Computed values

[r²SCAN+rVV10] cesium tribromocuprate(II) (#140): computed band gap = 0.00 eV [expt.: CsCuBr3 (orthorhombic, face-sharing octahedral dimers, C2221): band gap = 1.8 eV (powder, 300 K, diffuse reflectance UV-Vis)]
[r²SCAN+rVV10] RbFeTe2 (I-4m2): formation energy = -0.56 eV per atom